* KRbSnCl6 [P3m1]: r2SCAN+rVV10 theoretical band gap 2.93 eV
* RhPt2Zn [Cmmm]: DFT-HSE06 theoretical band gap 0.00 eV
* Cd2PbS2Se [P1], on the lattice of Cd2HgS2Se: PBEsol0 theoretical band gap 1.92 eV
* Ta2Mo3VC3 [P3m1], on the lattice of Ta2Nb3VC3: BEEF-vdW theoretical band gap 0.00 eV
* AlNbO4 [Cmmm], +3% uniaxial strain along [100], other dimensions held: DD-PBE0 theoretical band gap 3.18 eV
* Pd5Hf [Cmmm]: DFT-HSE06 theoretical band gap 0.00 eV
* Cd2ZnSeTe2 [Imm2]: HISS+SOC theoretical band gap 1.56 eV
* Pb5S3Te2 [I-4m2]: DFT-r2SCAN theoretical band gap 0.55 eV
* VCuSe2 [P63mc]: HISS (remark: doubtful: the run may have ended in a false, metastable or unconverged electronic or spin state) theoretical band gap 0.57 eV
* LiCuS [P63/mmc]: HSE03 theoretical band gap 1.83 eV [experiment: LiCuS (phase not stated): optical gap 2.0 eV (indirect transition assumed, sputtered film, optical transmission and reflection)]
* Sc4InN5 [I4/m]: MS1 theoretical band gap 1.41 eV
* Hg4ZnSSe4 [R3m], on the lattice of Cd4ZnSSe4: DFT-HSE06 theoretical band gap 0.19 eV
* Ga3Al5 [Cmmm]: HISS+SOC (remark: doubtful: it relaxed to a cell whose proportions differ from the given one's by over 8%) theoretical band gap 0.00 eV
* Rh3Sn [Pm-3m], on the lattice of Ni3Sn: rev-vdW-DF2 theoretical band gap 0.00 eV
* Ag2AlAsS4 [P1], +1.6% biaxial strain in the (001) plane: DFT-r2SCAN theoretical band gap 1.35 eV
* L10 NiFe [P4/mmm], +3.6% shear strain between [001] and [100]: DFT-PBEsol theoretical band gap 0.00 eV
* rhombohedral perovskite LaGaO3: DFT-HSE06 theoretical band gap 5.47 eV [experiment: LaGaO3 (Pnma): band gap 4.4 eV]
* VWSe2Te2 [P3m1]: DFT-HSE06 (remark: doubtful) theoretical band gap 0.29 eV
* MgSnN2 [I-42d], +2% uniaxial strain along [100]: GLLB-SC theoretical band gap 2.37 eV [experiment: unstrained MgSnN2 (alloy, Fm-3m): band gap 2.3 eV]
* BaCdAsH [P4/nmm]: DFT-r2SCAN theoretical band gap 1.16 eV
* AsSI [P3m1]: LAK theoretical band gap 1.80 eV
* MnCoPtNi [Pmmm], +1.5% biaxial strain in the (001) plane, other dimensions held: PBEsol+DMFT theoretical band gap 0.00 eV
* In4As3Sb [P3m1]: DFT-HSE06 theoretical band gap 0.00 eV
* SiP [R3m], +3% uniaxial strain along [1-100], other dimensions held: DFT (LDA) theoretical band gap 0.00 eV [experiment: unstrained SiP (Cmc21): band gap 1.71 eV]